Calculated properties

Compound & Space group & System & Theory & Remark & Volume [Å³/atom] & experiment \\
\hline
tetragonal Co5Al4Pb & P4/mmm, No. 123 & - & PBEsol & - & 12.4 & - \\
trigonal ordered Rb0.5K0.5PbP & P3m1, No. 156 & - & PBEsol & - & 31.5 & - \\
C4H6Cl10Si4 & P-1 & - & rVV10 & - & 18.3 & volume 18.94 Å³/atom (293 K, diffraction) \\
triclinic ordered FeSi4As1.5P2.5 & P1, No. 1 & P1 chemical order, 47% hetero-pairs & PBEsol & - & 16.3 & - \\
tetragonal ScPb2TaO6 & P4/mbm, No. 127 & - & r2SCAN & - & 13.4 & - \\
rhombohedral AlB3Sb4 & R3m, No. 160 & - & PBEsol & - & 20.3 & - \\
PbHgSe2 & Amm2 & at 4 GPa & r2SCAN+rVV10 & - & 24.3 & - \\
AlB2-type tantalum diboride & - & - & BLYP & - & 9.5 & volume 8.81 Å³/atom (diffraction) \\
trigonal Ta3Zr2CN4 & P3m1, No. 156 & - & WC & - & 11.4 & - \\
rhombohedral Ta2ZnC & R-3m, No. 166 & - & rev-vdW-DF2 & - & 14.2 & - \\
trigonal In4NPBi2 & P3m1, No. 156 & pressure: 8 GPa & PBEsol & - & 22.2 & - \\
CuScTe2 & I-42d & - & SevenNet-0 (machine-learned potential) & - & 31.4 & - \\
hexagonal LaCrGe3 & P6_3/mmc, No. 194 & - & PBE & - & 19.2 & volume 19.20 Å³/atom (295 K, diffraction) \\
urea phase IV (CH4N2O) & - & pressure: 0.5 GPa & LDA & - & 7.2 & - \\
monoclinic ordered Cs2Se0.25S0.25Te0.5 & P2/m, No. 10 & - & r2SCAN & - & 53.8 & - \\
orthorhombic ordered Cs0.5Na0.5BiTi2O6 & Amm2, No. 38 & - & r2SCAN & - & 13.9 & - \\
monoclinic ordered Sr3Si0.75Ge0.25O & Pm, No. 6 & - & PBEsol & - & 24.9 & - \\
Ba2BiTaO6 & R-3 & at 6 GPa & PET-OMat-S (machine-learned potential) & - & 15.5 & - \\
orthorhombic Ta5Rh & Cmmm, No. 65 & - & r2SCAN+D3(BJ)-ATM & - & 17.1 & - \\
monoclinic PdSnBiSb & Pm, No. 6 & - & MACE-MPA-0 (machine-learned potential) & doubtful: it relaxed to a cell whose proportions differ from the given one's by over 8% & 32.5 & - \\
chalcopyrite zinc germanium arsenide & I-42d, No. 122 & pressure: 2 GPa & LDA & - & 21.2 & ZnGeAs2 (I-42d) at ambient pressure: volume 22.40 Å³/atom (diffraction) \\
cubic La6C2BiSb & Fm-3m, No. 225 & - & WC & - & 27.6 & - \\
Ta8N & P42/mnm & - & HSE06 & - & 16.6 & - \\
tetragonal Ag3CuS2 & I4_1/a, No. 88 & +1.6% (001) biaxial strain & SevenNet-0 (machine-learned potential) & - & 20.8 & unstrained Ag3CuS2 (I41/amd): volume 18.41 Å³/atom (diffraction) \\